| Crystal | Symmetry | Method | Result | experiment |
|---|---|---|---|---|
| MnVO₄ | I4₁md | r2SCAN | largest atomic moment 2.63 μB; magnetisation 0.82 T; size of the spin polarisation at Fermi level 100 %; lead of parallel spins over the best other order 14 meV per magnetic atom | - |
| KAgTa₂O₆ | Fm3̄m | r2SCAN | energy above competing phases 19 meV/atom | - |
| Sc₃CoC₄H | Immm | r2SCAN | energy of formation -0.52 eV per atom | - |
| Li₂Fe₂WO₈ | P1 | r2SCAN+U | volume 9.8 Å³ per atom | - |
| Cs₂TlAgBr₆ | Fm3̄m | r2SCAN+rVV10 | volume 33.7 Å³ per atom | - |
| Li2HfO3 | C2/c | HSE06 | volume 10.0 Å³ per atom | - |
| KV₃Te₃ | P1̄ | r2SCAN | calculated least direct gap 0.18 eV | - |
| PdCrCl₆ | C2 | r2SCAN+U | density 3.20 g/cm³; energy above competing phases 18 meV/atom | - |
| KCeS2 | R-3m | r2SCAN | bulk modulus 41 GPa | - |
| α-lithium metaborate | - | PBE | calculated least direct gap 5.24 eV | optical gap 7.56 eV (vacuum-UV transmission cutoff) |
| LiScSiO₄ | Pmn2₁ | DD-r2SCANH | excess of the least direct gap over the band gap by DD-r2SCANH 0.00 eV | - |
| Ra3Bi4O12 | Im-3m | r2SCAN | density 8.83 g/cm³; energy above competing phases 34 meV/atom; cohesive energy 4.19 eV/atom; states at Fermi level 0.08 per eV per atom | - |
| rubidium hexafluorohafnate(IV) (Rb₂HfF₆) | C2/c | r2SCAN | energy of formation -3.70 eV per atom | - |
| PbLuO₂F | Pnma | r2SCAN+rVV10 | volume 15.9 Å³ per atom | - |
| TiTcO₄ | Cmmm | r2SCAN+U | energy above competing phases 11 meV/atom | - |
| Sr₂Au₂ZnAs | Pmma | r2SCAN | shear modulus 25 GPa; Young's modulus 66 GPa | - |